When the indium gallium aluminum nitride In4Ga3AlN8 (space group Pm) is calculated with MACE-MPA-0 (machine-learned potential), the average volume per atom is 13.6 Å³/atom.
We ran SevenNet-0 (machine-learned potential) on Mn2P (space group P-62m) and found that its average volume per atom is 11.6 Å³/atom. Experiment gives it a volume of 12.26 Å³/atom (diffraction).
We ran GGA-PBE on ScAgO2 (space group P63/mmc) and found that its average volume per atom is 14.2 Å³/atom.
When the titanium tin oxide Ti2SnO6 (space group C2) (-1% (001) biaxial strain) is calculated with rigid-ion Morse (force field), the average volume per atom is 20.4 Å³/atom.
When Ba3ZrTi2O9 (space group P4/mmm) is calculated with GGA-PBE, the average volume per atom is 14.0 Å³/atom.
When the tantalum tungsten molybdenum selenide TaWMo2Se8 (space group Pmm2) (+1.2% (010) biaxial strain) is calculated with GFN1-xTB (tight binding), the average volume per atom is 19.5 Å³/atom.
When theta-Al2O3 (space group C2/m) (-0.8% uniaxial strain along [010]) is calculated with rigid-ion Morse (force field), the average volume per atom is 8.9 Å³/atom. In experiments on unstrained Al2O3 (C2/m), the volume is 9.37 Å³/atom (diffraction).
When the lithium niobium oxide Li4NbO4 (space group I4/m) (+0.5% (001) biaxial strain) is calculated with GGA-PBEsol, the average volume per atom is 10.6 Å³/atom.
When AgCaAlAs2 (space group Pmmm) is calculated with GGA-PBE, the average volume per atom is 27.7 Å³/atom.
We ran PBE+D3(BJ) on the mercury bismuth oxide HgBiO2 (space group C2/m) and found that its average volume per atom is 19.4 Å³/atom.
When the tantalum tungsten molybdenum nitride TaW2Mo3N6 (space group P3m1) (+0.75% (11-20) biaxial strain) is calculated with GGA-PBE, the average volume per atom is 12.1 Å³/atom.
When intermetallic Au2AgInSn4 (space group Pmn2_1) (at 0.5 GPa) is calculated with GGA-PBE, the average volume per atom is 25.4 Å³/atom.
We ran PBE+D3(BJ) on the cadmium tin zinc oxide Cd2SnZnO4 (space group Amm2) (at 6 GPa) and found that its average volume per atom is 13.1 Å³/atom.
When fcc aluminum is calculated with r²SCAN, the average volume per atom is 15.8 Å³/atom. Experiment gives Al (Fm-3m) a volume of 16.60 Å³/atom (diffraction).
When intermetallic Ag2In (space group P6_3/mmc) is calculated with r²SCAN, the average volume per atom is 19.1 Å³/atom.
We ran r²SCAN on YCN (space group C2/m) and found that its average volume per atom is 14.2 Å³/atom.
When lanarkite-type dilead molybdate (-1% uniaxial strain parallel to [010]) is calculated with r²SCAN, the average volume per atom is 17.4 Å³/atom. Experimentally, unstrained Pb2MoO5 (C2/m) has a volume of 16.98 Å³/atom (diffraction).
We ran PW91 on wurtzite gallium arsenide and found that its average volume per atom is 23.7 Å³/atom. Experiment gives GaAs (F-43m) a volume of 22.59 Å³/atom (diffraction).
We ran PBE+D3(BJ) on ReMo3S7Te (space group Cm) (+2.25% (100) biaxial strain) and found that its average volume per atom is 18.5 Å³/atom.
We ran GFN1-xTB (tight binding) on rock salt vanadium carbide (space group Fm-3m) and found that its average volume per atom is 8.8 Å³/atom. Experimentally, VC (Fm-3m) has a volume of 9.14 Å³/atom (diffraction).
We ran rVV10 on the aluminum gallium arsenide AlGaAs2 (space group P-3m1) and found that its average volume per atom is 25.0 Å³/atom.
When ZnCdSSe (space group R3m) is calculated with PET-OMAD-S (machine-learned potential), the average volume per atom is 23.5 Å³/atom.
When the rubidium oxide RbO (space group Fm-3m) is calculated with r²SCAN, the average volume per atom is 22.8 Å³/atom.
We ran GGA-PBE on Cd2SeTe (space group R-3m) and found that its average volume per atom is 26.3 Å³/atom.
We ran GGA-PBEsol on the lithium tantalum niobium oxide Li2TaNbO6 (space group R3) (-0.5% (0001) biaxial strain) and found that its average volume per atom is 11.0 Å³/atom.
We ran PET-OMAD-S (machine-learned potential) on PTaO4 (space group Cmmm) (+3% uniaxial strain parallel to [010]) and found that its average volume per atom is 9.7 Å³/atom.
We ran PET-OMat-S (machine-learned potential) on MnVCS (space group P3m1) and found that its average volume per atom is 11.3 Å³/atom.
When In6Sb5N (space group P31m) (-1.2% (0001) biaxial strain) is calculated with GGA-PBEsol, the average volume per atom is 29.8 Å³/atom.
We ran RPBE on the nickel indium antimonide Ni2InSb (space group Pmn2_1) (-1.5% uniaxial strain parallel to [001]) and found that its average volume per atom is 17.4 Å³/atom.
We ran GGA-PBE on Pb3C2Ge (space group Pm) and found that its average volume per atom is 23.5 Å³/atom.
When the platinum cobalt silicide Pt3Co5Si8 (space group Cm) is calculated with PET-OMat-S (machine-learned potential), the average volume per atom is 13.1 Å³/atom.
We ran GGA-PBEsol on the titanium vanadium oxide TiVO4 (space group P-42_1m) (+1.5% (001) biaxial strain) and found that its average volume per atom is 10.2 Å³/atom.